| compound | space group | case | functional | remark | calculated band gap [eV] | measured |
|---|---|---|---|---|---|---|
| Ti4Nb4W4CoCu3 | P-43m | - | HISS | - | 0.00 | - |
| V3ZrN4 | Cmmm, orthorhombic | - | HSE | doubtful | 0.00 | - |
| gamma-nitrogen (N) | - | - | rev-vdW-DF2 | - | 6.83 | N2 (Pa-3): optical gap = 8.5 eV (film, 6 K, VUV absorption) |
| PdZrSc2 | P4/mmm, tetragonal | (001) biaxial strain, ε = +1% | HSE | - | 0.00 | - |
| Fe3Zn2Ge | R-3m, rhombohedral | with the lattice vectors of Mg2Fe3Ge | GGA-PBEsol | - | 0.00 | - |
| CdMgSeTe | Pmn21 | - | HSE | - | 1.90 | - |
| In4PAsSb2 | C2, monoclinic | - | GGA-PBEsol | - | 0.00 | - |
| NiCo2Rh | Pmm2, orthorhombic | - | r²SCAN | - | 0.00 | - |
| Ca3Se2S | Pm, monoclinic | - | mBJ | - | 3.61 | - |
| CuNi2Ru3 | P4mm, tetragonal | with the lattice vectors of Co3Ni2Cu | r²SCAN | - | 0.00 | - |
| HfZn3Ga3 | R-3m | -1% biaxial strain in the (0001) plane | r²SCAN | - | 0.00 | - |
| delta-Pd2Al3 | P-3m1 | - | TM | - | 0.00 | - |
| Nb2Co3Al | P4/mmm | +4.5% biaxial strain in the (110) plane, other dimensions held | r²SCAN | - | 0.00 | - |
| Al5Rh2Ta | I4/mmm, tetragonal | - | r²SCAN | - | 0.00 | - |
| dibismuth triselenide | Pccn, orthorhombic | - | r2SCAN+D3(BJ) | - | 1.37 | Bi2Se3 (tetradymite, R-3m): band gap = 0.27 eV (298 K) |
| MoBaF6 | R-3, rhombohedral | - | EV93 | - | 0.00 | - |